formula & symmetry & system & experimental value & method & remark & mean atomic volume [Å³ per atom] \\
\hline
SnY$_4$S$_7$ & P-3m1, #164 & pressurized to 1.5 GPa & - & rev-vdW-DF2 & - & 24 \\
Ti$_2$W$_2$C$_3$ & R3m, #160 & - & - & MACE-MPA-0 (machine-learned potential) & - & 11 \\
Cu2ZnSnS2Se2 & P1 & P1 order with 67% unlike pairs & - & r²SCAN & - & 21 \\
CSe2 & R-3c & - & - & r²SCAN+rVV10 & - & 29 \\
FePt & R-3m & - & FePt (P4/mmm): volume 13.80 Å³/atom (diffraction) & DFT-LDA & - & 13 \\
VMoBr6 & R-3 & - & - & r²SCAN & - & 26 \\
Pb$_2$MoWO$_8$ & I-4, #82 & - & - & GGA-PBEsol & - & 15 \\
Ag$_4$Cd$_2$SiGeS$_8$ & Pm, #6 & - & - & GGA-PBEsol & - & 22 \\
C16H16N2Se4 & P-1 & - & - & rVV10 & - & 11 \\
CTe$_2$ & Cmce, #64 & - & - & HSE06+D3(BJ) & - & 30 \\
Zr$_4$NiPdGe$_2$Si$_2$ & Cm, #8 & - & - & GGA-PBEsol & - & 17 \\
SrB2MnO6 & R-3 & spins parallel & - & GGA-PBEsol & - & 11 \\
Mn$_3$CoGa$_4$ & P4/mmm, #123 & - & - & GGA-PBEsol & - & 12 \\
RbK2P & Fm-3m & - & - & SevenNet-l3i5 (machine-learned potential) & - & 33 \\
GeBi2Se2Te2 & R-3m & - & - & PET-OMAD-S (machine-learned potential) & doubtful: it relaxed to a cell whose proportions differ from the given one's by over 8% & 27 \\
Cu$_6$InGe & P4/mmm, #123 & - & - & r²SCAN+rVV10 & - & 13 \\
S & P21/c & - & volume 26.50 Å³/atom (diffraction) & PET-OMat-S+D3(BJ) (machine-learned potential) & - & 23 \\
Sc$_4$PdCu$_2$Ga & R-3m, #166 & +0.5% (11-20) biaxial strain & - & PET-OMAD-S (machine-learned potential) & - & 17 \\
HfMn$_3$Li$_8$ & P3m1, #156 & - & - & r²SCAN & not the ground state & 17 \\
K$_2$CdSiTe$_4$ & Fmm2, #42 & +2.25% (010) biaxial strain & - & HSE & - & 35 \\
V$_2$InN & R3m, #160 & - & - & GGA-PBEsol & - & 13 \\
Li$_2$AgF$_3$ & P-3m1, #164 & pressurized to 1.5 GPa & - & PET-OMAD-S (machine-learned potential) & - & 10 \\
VW$_4$Ge$_3$ & I4/mcm, #140 & - & - & SevenNet-0 (machine-learned potential) & - & 15 \\
Zr$_3$Ru$_3$Si$_2$Ge & P-62c, #190 & - & - & PET-OMAD-S (machine-learned potential) & - & 16 \\